Calculated properties

When fcc Ca (Fm-3m) is calculated with PW91, the calculated band gap is 0.00 eV. In experiments on Ca (Fm-3m), the band gap is 0 eV (fcc, a metal, no gap).
When a (110) slab of zinc-blende HgTe (thickness t = 13.8 Å) is calculated with HSEsol, the calculated band gap is 0.82 eV. Experiment gives bulk HgTe (zincblende, F-43m) a band gap of 0.0 eV (298 K, zero-gap, direct).
We ran r2SCAN+D3(BJ) on a two-dimensional (2D) nanosheet of Mo2SSe2Te (P21/m) (thickness of 2 layers) and found that its calculated band gap is 1.34 eV.
We ran HSE06@PBE on the (100) surface of ZrSiO4 (I-4m2) (9.3 Å film) and found that its calculated band gap is 4.42 eV. As measured, bulk ZrSiO4 (I41/amd) has a band gap of 7.1 eV (estimate from synchrotron-excited luminescence spectra).
When a (11-20) slab of Na6SbBi (P-6m2) (thickness t = 5.4 Å) is calculated with HSE06 hybrid DFT, the calculated band gap is 0.80 eV.
We ran DFT (PBEsol) on In4Sb3N (P-43m) and found that its calculated band gap is 0.00 eV.
When a (100) slab of NbVS4 (Cmmm) (thickness t = 4.1 Å) is calculated with DFT (PBE), the calculated band gap is 0.00 eV.
We ran PBEsol+D3(BJ) on a two-dimensional (2D) nanosheet of GaInSeTe (P3m1) (thickness of 3 layers) and found that its calculated band gap is 0.26 eV.
When SnNiAg2 (P4/nmm) is calculated with WC, the calculated band gap is 0.00 eV.
When a sheet of SnPtS2Se2 (Pm) (1 layer) is calculated with DFT-LDA, the calculated band gap is 0.78 eV.
When ordered AlP0.75As0.25 (R3m) is calculated with HSE06+D3(BJ), the calculated band gap is 2.04 eV.
We ran DFT (PBE) on a (11-20) slab of ordered AlP0.5As0.5 (P3m1) (thickness t = 11.9 Å) and found that its calculated band gap is 1.61 eV.
When a (111) film of SrF2 (about 10 Å thick, with Cl for the outermost F) is calculated with revPBE+D3(BJ), the calculated band gap is 5.53 eV.
We ran GW (G₀W₀@PBEsol) on Zr2HfO6 (C2) and found that its calculated band gap is 6.28 eV.
We ran HSE06@PBE on a (110) slab of antifluorite Na2S (Fm-3m) (thickness t = 9.3 Å) and found that its calculated band gap is 3.19 eV.
We ran DFT-LDA on a (100) slab of Mo3B2 (P4/mbm) (thickness t = 9.0 Å) and found that its calculated band gap is 0.00 eV.
When a (001) slab of face-centered cubic Pd (thickness t = 9.8 Å) is calculated with r2SCAN+SOC, the calculated band gap is 0.00 eV. Experiment gives bulk Pd (Fm-3m) a band gap of 0 eV (a metal, no gap).
We ran DFT-LDA on NbTaLi2N4 (C2/m) and found that its calculated band gap is 0.91 eV.
When full-Heusler Ni2MnSb is calculated with r2SCAN+rVV10, the calculated band gap is 0.00 eV.
We ran PBE0 on cubic AlAs and found that its calculated band gap is 3.00 eV. Measurements on AlAs (F-43m) find a band gap of 2.16 eV (approximate).
When NbC (I4/mmm) is calculated with r2SCAN meta-GGA, the calculated band gap is 0.00 eV. As measured, NbC (Fm-3m) has a band gap of 0 eV (a metal, no gap).
When a (11-20) slab of ordered Mg0.5Zn0.5Te (P3m1) (thickness t = 6.6 Å) is calculated with HSE06@PBE, the calculated band gap is 3.04 eV.
We ran DFT-LDA on a (11-20) slab of AlGaSbAs (R3m) (thickness t = 8.3 Å) and found that its calculated band gap is 0.89 eV.
We ran HSE06 hybrid DFT on a (11-20) slab of ordered Sc0.5Al0.5N (P3m1) (thickness t = 10.0 Å) and found that its calculated band gap is 3.20 eV.
We ran non-SCC DFTB+LJ (tight binding) on a (110) slab of zinc-blende BN (thickness t = 10.3 Å) and found that its calculated band gap is 3.90 eV. In experiments on bulk BN (cubic, F-43m), the band gap is 6.4 eV.
We ran HSE06 hybrid DFT on Cd3SSe2 (Immm) and found that its calculated band gap is 0.44 eV.
When NiB (Cmcm) is calculated with DFT (PBEsol), the calculated band gap is 0.00 eV. In experiments on NiB (Cmcm), the band gap is 0 eV (metallic, no gap).
When a two-dimensional (2D) nanosheet of AsSbSTe2 (R3m) (thickness of 2 layers) is calculated with DFT-LDA, the calculated band gap is 0.60 eV.
When ordered Hf0.5Zr0.5Se2 (C2/m) is calculated with rev-vdW-DF2 (remark: doubtful: the gap is so narrow that the bands may be crossed or inverted), the calculated band gap is 0.14 eV.
We ran HSE06 hybrid DFT on a two-dimensional (2D) nanosheet of InS (P63/mmc) (thickness of 4 layers) and found that its calculated band gap is 1.94 eV. As measured, bulk InS (Pnnm) has a band gap of 1.9 eV (single crystal, 300 K, optical measurements).
We ran DFT (PBE) on PbCaZrTiO6 (I-4) and found that its calculated band gap is 2.53 eV.
When marcasite FeTe2 is calculated with rSCAN, the calculated band gap is 0.41 eV. In experiments on it, the band gap is 0.92 eV (marcasite, polycrystal, thermal gap, from data above 600 K).